{"formula": "Li3RuNi3O8", "sg": "R-3m", "xc": "PET-OMat-S (machine-learned potential)", "mean atomic volume [Å3/atom]": 9.9}
{"formula": "w-BN", "sg": "P63mc", "xc": "DFT-LDA", "mean atomic volume [Å3/atom]": 5.8, "experimental value": "BN (F-43m): volume = 5.91 Å³/atom (diffraction)"}
{"formula": "GaAl2BN4", "sg": "P3m1", "xc": "MACE-MPA-0 (machine-learned potential)", "mean atomic volume [Å3/atom]": 9.7}
{"formula": "W2MoO9", "sg": "Cmmm", "case": "+2.4% biaxial strain in the (001) plane", "xc": "DFT (PBE)", "mean atomic volume [Å3/atom]": 16.0}
{"formula": "LaPd2As2", "sg": "I4/mmm", "case": "-2% biaxial strain in the (001) plane", "xc": "DFT (PBE)", "mean atomic volume [Å3/atom]": 19.8}
{"formula": "Ta3Nb3Sb2", "sg": "Pmm2", "xc": "PET-OMat-S (machine-learned potential)", "mean atomic volume [Å3/atom]": 18.8}
{"formula": "GeSiAs2Cl2", "sg": "C2", "case": "+2.25% biaxial strain in the (001) plane", "xc": "PBE+D3(BJ)", "mean atomic volume [Å3/atom]": 30.0}
{"formula": "Ru2IrNi", "sg": "Pmm2", "xc": "DFT (PBEsol)", "mean atomic volume [Å3/atom]": 12.9}
{"formula": "cubic zinc(II) sulfide", "case": "+1% biaxial strain in the (111) plane", "xc": "PET-OMat-S (machine-learned potential)", "mean atomic volume [Å3/atom]": 20.5, "experimental value": "unstrained ZnS (F-43m): volume = 20.51 Å³/atom (diffraction)"}
{"formula": "GdCoAgB2", "sg": "I-4m2", "case": "at 4 GPa", "xc": "DFT (PBEsol)", "mean atomic volume [Å3/atom]": 12.2}
{"formula": "SbAlAs2", "sg": "P3m1", "xc": "DFT (PBE)", "mean atomic volume [Å3/atom]": 27.3}
{"formula": "hexagonal molybdenum(IV) telluride", "case": "+0.5% uniaxial strain along [11-20]", "xc": "DFT-LDA", "mean atomic volume [Å3/atom]": 24.5, "experimental value": "unstrained MoTe2 (P63/mmc): volume = 24.96 Å³/atom (diffraction)"}